rVV10 run on Ga2Ge2Te5 (P-3m1), lattice fixed to that of Sc2Ge2Te5 (remark: without LO-TO splitting) finished: ω_max(Γ) = 162 cm^-1
PBE run on NbO6Pb2Sc (Amm2) finished: average volume per atom = 14 Å³/atom
PBEsol run on silver sulfide bromide (R32) (remark: without LO-TO splitting) finished: ω_max(Γ) = 291 cm^-1
MACE-MPA-0 (machine-learned potential) run on Li3O6SbTi2 (C2/m) (remark: doubtful: it relaxed to a cell whose proportions differ from the given one's by over 8%) finished: frequency of the lowest Γ-point optical mode (negative values denote imaginary frequencies) = -56.40 cm^-1
GLLB-SC run on GaInO6Sc2 (R3), under biaxial strain of -2.25% in the (0001) plane, other dimensions fixed finished: calculated direct band gap = 6.937 eV
LDA run on TiNbAlC (P-3m1), +1.5% biaxial strain in the (0001) plane finished: mean density of states in a window of roughly ±0.2 eV centred on EF = 0.327 states/eV per atom
LDA run on gadolinium oxide (P-3m1), lattice fixed to that of Y2O3 finished: mean nearest-neighbour distance = 2.246 Å, average Gd-site bond length (7 nearest neighbors) = 2.336 Å
PBEsol run on GeO8Si2Sn (C2) finished: harmonic mean of the directional hole effective masses = 3.518 mₑ
r²SCAN run on PdPtSi (F-43m) finished: mean density of states in a window of roughly ±0.2 eV centred on EF = 0.444 states/eV per atom, average band velocity magnitude at EF = 6.731 10⁵ m/s
PBEsol+U run on γ-copper(I) iodide, pressure: 4 GPa finished: average volume per atom = 25 Å³/atom [experiment: CuI (F-43m) at ambient pressure: volume = 27.74 Å³/atom (diffraction)]
LDA run on MgSb4Zn5 (P-42m), pressure: 3 GPa (remark: doubtful) finished: mean density of states in a window of roughly ±0.2 eV centred on EF = 0.189 states/eV per atom
GFN1-xTB (tight binding) run on Mo3NbS6Se2 (Pm) (remark: doubtful: it relaxed to a cell whose proportions differ from the given one's by over 8%) finished: frequency of the lowest Γ-point optical mode (negative values denote imaginary frequencies) = 13.95 cm^-1
HSE06@PBE run on gallium phosphide (R-3m), (0001) plane strained biaxially by +0.75% finished: calculated E_gap = 1.5 eV [experiment: unstrained GaP (F-43m): band gap = 2.27 eV]
PBE run on AsCoHf (Pnma) finished: average volume per atom = 15 Å³/atom
GW (G₀W₀@PBE) run on cubic perovskite strontium zirconate finished: calculated direct band gap = 5.302 eV
rev-vdW-DF2 run on ScSb3Se3Te3 (R3m) finished: formation enthalpy = -0.5 eV atom⁻¹
MACE-MPA-0 (machine-learned potential) run on GaRbTe2 (P63/mmc) finished: incompressibility = 27 GPa
MACE-MPA-0 (machine-learned potential) run on lanthanum hexaboride (Pm-3m), lattice fixed to that of CaB6 (remark: without LO-TO splitting) finished: ω_max(Γ) = 1303 cm^-1 [experiment: unstrained LaB6 (Pm-3m): highest zone-centre phonon = 1242 cm⁻¹ (A1g mode, Raman)]
r²SCAN run on silver bismuthate (R-3), [0001] axis strained uniaxially by +1.2% finished: mean transverse strain ε_trans = -0.275 %
PBE run on Al8LuMn4 (I4/mmm) finished: average volume per atom = 14 Å³/atom
LDA run on spinel cadmium chromite (Fd-3m) finished: total magnetic moment per atom = 0.9 μB/atom
WC run on MgO4SnZn2 (P-42m) finished: calculated E_gap = 0.7 eV
PBEsol run on gallium dichloride (Pnna), (001) plane strained biaxially by +3% (remark: doubtful) finished: harmonic mean of the directional hole effective masses = 1.762 mₑ
WC run on 3C-SiC (F-43m) finished: energy per atom referenced to the P63mc structure = 0.46 meV/atom
PBEsol run on As2BaPt2Sr (P-3m1), [11-20] axis strained uniaxially by -2% finished: average volume per atom = 24 Å³/atom
r²SCAN+D3(BJ) run on N11Na3V6 (P4bm), [100] axis strained uniaxially by -2% finished: average volume per atom = 14 Å³/atom
PBEsol run on Mg2Zn2SeTe3 (Pm), +3% biaxial strain in the (001) plane, other dimensions held finished: harmonic mean of the directional hole effective masses = 0.263 mₑ, total energy per atom referenced to zero strain = 14.55 meV/atom, half-trace of the in-plane stress tensor (compression negative) = 2.583 GPa
r²SCAN run on potassium hexabromoosmate (Fm-3m) finished: mean density of states in a window of roughly ±0.2 eV centred on EF = 0.566 states/eV per atom, spin polarization around the Fermi energy = -100 %, highest spin moment of any atom = 1.250 μB
LDA run on rhombohedral yttrium oxyfluoride, starting from the C2/m structure finished: calculated E_gap = 4.9 eV [experiment: band gap = 7.2 eV (powder)]
r²SCAN run on B3GaIn4N8 (P3m1) finished: theoretical density = 6.143 g/cc, mean nearest-neighbour distance = 1.794 Å, a-axis length = 3.156 Å, c-axis length = 21.10 Å, average B-site bond length (4 nearest neighbors) = 1.794 Å
PBEsol run on tausonite (strontium titanate), [110] axis strained uniaxially by -2% finished: total energy per atom referenced to zero strain = 4.439 meV/atom, uniaxial stress (+ tensile, − compressive) = -5.987 GPa
WC run on Pb3S2Se (P-3m1), under biaxial strain of -3% in the (0001) plane, other dimensions fixed finished: total energy per atom referenced to zero strain = 21.43 meV/atom, half-trace of the in-plane stress tensor (compression negative) = -4.497 GPa